Compound	Symmetry	System	Functional	Remark	Result	measured
two-layer pseudowollastonite (monocalcium silicate)	-	(001) biaxial strain, ε = +2%	DFT-r2SCAN	-	cell parameter a 12.04 Å; b-axis lattice constant 6.983 Å; c-axis lattice parameter 10.38 Å; calculated density 2.858 g/cm³; mean nearest-neighbor separation 1.747 Å; minimum first-shell coordination distance d_min of O 1.586 Å	unstrained CaSiO3 (α, pseudowollastonite, C2/c): density = 2.905 g/cm³
ReS3TaTe	P3m1	-	rVV10	-	incompressibility 52 GPa	-
cubic spinel cadmium indium oxide	-	(110) biaxial strain, ε = -2%	DFT-r2SCAN	-	volume per atom 13.6 A^3/atom	unstrained CdIn2O4 (Fd-3m): volume = 13.75 Å³/atom (diffraction)
MoNb2O8	P1	(001) biaxial strain, ε = +0.8%	DFT-PBEsol	-	volume per atom 14.1 A^3/atom	-
Co2Rh3Ta3	Cmmm	-	DFT-HSE06	-	enthalpy of formation -0.30 eV atom⁻¹	-
Al2TeSe4	I4/m	-1% uniaxial strain along [110]	GW (G₀W₀@HSE06)	-	theoretical Eg (direct) 3.127 eV	-
SnGe3Se3Te	Pm	-1.6% biaxial strain in the (001) plane	r2SCAN+rVV10	-	volume per atom 25.3 A^3/atom	-
Cs2NaInH6	Fm-3m	at 3 GPa	r2SCAN+D3(BJ)-ATM	-	volume per atom 15.4 A^3/atom	-
NiAu4Ag	P4/mmm	+1.5% shear strain between [100] and [001]	EAM (force field)	without LO-TO splitting	maximum zone-center phonon frequency (no LO-TO splitting) 193 cm^-1	-
HfPtAg	I4mm	-	MACE-MPA-0 (machine-learned potential)	-	Hill shear modulus 54.56 GPa; Hill-averaged Young's modulus 146.7 GPa; second-order elastic constant C11 192.3 GPa; second-order elastic constant C12 154.6 GPa; second-order elastic constant C13 113.5 GPa; second-order elastic constant C33 272.1 GPa	-
Bi2Te5	C2/m	-	rVV10	-	D(E) averaged from about 0.2 eV below to about 0.2 eV above EF 0.218 states/eV per atom	-
Cu6IrPtRh4	Cm	-	DFT (LDA)	-	theoretical Eg 0.00 eV	-
CaO4Rb2Th	P2/m	(010) biaxial strain, ε = +3.6%	r2SCAN+D4+SOC	-	elastic strain energy 19.92 meV atom⁻¹; average in-plane normal stress (+ tensile, − compressive) 4.579 GPa	-
Heusler AlPd2Zr	-	(001) biaxial strain, ε = +2%	DFT-HSE06	-	lowest zone-centre optic mode frequency (negative when imaginary) 36.52 cm^-1	-
Ga3In2N5	Imm2	-	DFT-PBEsol	-	effective mass of electrons 0.07 m₀	-
Cl4RbSTa	C2	(010) biaxial strain, ε = +1%	DFT-r2SCAN	-	lowest zone-centre optic mode frequency (negative when imaginary) 41.57 cm^-1; direction-averaged optical dielectric constant 3.208; directionally averaged long-wavelength refractive index 1.791	-